DFT results

PbZnSe2 [Cm] / r²SCAN+rVV10 / cell length a 11.87 angstrom / b-axis length 4.053 angstrom / cell parameter along the c axis 4.618 angstrom / density 6.441 g/cm3 / mean nearest-neighbour (NN) spacing 2.506 angstrom / lattice angle β of the conventional cell 92.17 °
ordered GaP0.5Sb0.5 [P3m1], -2% biaxial strain in the (0001) plane / DFT (PBE) / cell length a 4.049 angstrom / cell parameter along the c axis 6.886 angstrom / density 4.963 g/cm3 / mean nearest-neighbour (NN) spacing 2.449 angstrom / d_min(P–first shell) 2.386 angstrom / distance from P to its farthest first-shell neighbor 2.450 angstrom
Ca2SeSO6 [Pmn21], +1.2% biaxial strain in the (001) plane / DFT (PBE) / cell length a 8.551 angstrom / b-axis length 6.735 angstrom / cell parameter along the c axis 5.135 angstrom / density 3.225 g/cm3 / mean nearest-neighbour (NN) spacing 1.784 angstrom / d_min(Se–first shell) 1.721 angstrom
WIr3O8 [R-3], +2.4% biaxial strain in the (0001) plane / DFT (PBEsol) / cell length a 7.100 angstrom / cell parameter along the c axis 8.173 angstrom / density 12.40 g/cm3 / mean nearest-neighbour (NN) spacing 2.008 angstrom / d_min(W–first shell) 2.006 angstrom / distance from W to its farthest first-shell neighbor 2.006 angstrom
ZrRuSi [P-62m], -1% biaxial strain in the (0001) plane / DFT (PBE) / cell length a 6.635 angstrom / cell parameter along the c axis 3.748 angstrom / density 7.683 g/cm3 / mean nearest-neighbour (NN) spacing 2.582 angstrom / d_min(Ru–first shell) 2.478 angstrom / distance from Ru to its farthest first-shell neighbor 3.053 angstrom; vs experiment: unstrained ZrRuSi (Fe2P type, P-62m): a = 6.684, c = 3.672 Å (298 K)
In4Ga3As3Sb4 [Cm], at 3 GPa / DFT (r2SCAN) / cell length a 18.75 angstrom / b-axis length 4.308 angstrom / cell parameter along the c axis 10.50 angstrom / density 5.838 g/cm3 / mean nearest-neighbour (NN) spacing 2.561 angstrom / d_min(In–first shell) 2.604 angstrom
ordered W0.5Mo0.5S0.5Te1.5 [P3m1], -1.2% biaxial strain in the (0001) plane / rev-vdW-DF2 / cell length a 3.399 angstrom / cell parameter along the c axis 13.70 angstrom / density 8.418 g/cm3 / mean nearest-neighbour (NN) spacing 2.629 angstrom / d_min(Mo–first shell) 2.447 angstrom / distance from Mo to its farthest first-shell neighbor 2.728 angstrom
tungsten dichloride dioxide [Pmc21], -3% uniaxial strain along [100] / rev-vdW-DF2 / cell length a 7.762 angstrom / b-axis length 3.873 angstrom / cell parameter along the c axis 7.675 angstrom / density 4.127 g/cm3 / mean nearest-neighbour (NN) spacing 1.993 angstrom / d_min(W–first shell) 1.784 angstrom; vs experiment: unstrained WO2Cl2 (orthorhombic): density = 4.67 g/cm³ (298 K)
ZrWO5 [I4mm], at 10 GPa / DFT-LDA / cell length a 5.323 angstrom / cell parameter along the c axis 7.990 angstrom / density 5.208 g/cm3 / mean nearest-neighbour (NN) spacing 1.829 angstrom / d_min(Zr–first shell) 1.944 angstrom / distance from Zr to its farthest first-shell neighbor 1.982 angstrom
CdZn2SSe2 [P3m1] / DFT (r2SCAN) / cell length a 4.051 angstrom / cell parameter along the c axis 9.955 angstrom / density 5.083 g/cm3 / mean nearest-neighbour (NN) spacing 2.423 angstrom
Si2CO6 [C2], at 10 GPa / DFT (PBEsol) / cell length a 7.298 angstrom / b-axis length 4.641 angstrom / cell parameter along the c axis 4.970 angstrom / density 3.239 g/cm3 / mean nearest-neighbour (NN) spacing 1.477 angstrom / d_min(O–first shell) 1.376 angstrom
Sc3TaO7 [C2221], -1% biaxial strain in the (001) plane / DFT (PBE) / cell length a 7.231 angstrom / b-axis length 10.00 angstrom / cell parameter along the c axis 7.195 angstrom / density 5.460 g/cm3 / mean nearest-neighbour (NN) spacing 2.026 angstrom / d_min(Ta–first shell) 1.901 angstrom
ordered Ge0.5Si0.5O2 [I-4], +1.5% biaxial strain in the (001) plane / DFT (PBE) / cell length a 5.123 angstrom / cell parameter along the c axis 7.430 angstrom / density 2.805 g/cm3 / mean nearest-neighbour (NN) spacing 1.657 angstrom / d_min(Ge–first shell) 1.755 angstrom / distance from Ge to its farthest first-shell neighbor 1.755 angstrom
HCoSe2 [Cmcm] / DFT (r2SCAN) / cell length a 3.564 angstrom / b-axis length 15.51 angstrom / cell parameter along the c axis 4.756 angstrom / density 5.507 g/cm3 / mean nearest-neighbour (NN) spacing 2.059 angstrom / d_min(H–first shell) 1.750 angstrom
orthorhombic tridymite (silica) [C2221] / DFT (PBE) / cell length a 5.046 angstrom / b-axis length 8.923 angstrom / cell parameter along the c axis 8.381 angstrom / density 2.115 g/cm3 / mean nearest-neighbour (NN) spacing 1.620 angstrom / smallest separation between any silicon atom and another atom 1.616 angstrom; vs experiment: a = 5.034, b = 8.755, c = 8.212 Å (diffraction, on the paper's own axes), density = 2.26 g/cm³ (α-tridymite, natural mineral)
germanium monosulfide [Cmcm] / rev-vdW-DF2 / cell length a 3.867 angstrom / b-axis length 10.80 angstrom / cell parameter along the c axis 3.866 angstrom / density 4.308 g/cm3 / mean nearest-neighbour (NN) spacing 2.387 angstrom / smallest separation between any germanium atom and another atom 2.387 angstrom; vs experiment: GeS (amorphous): density = 3.31 g/cm³ (freshly precipitated powder)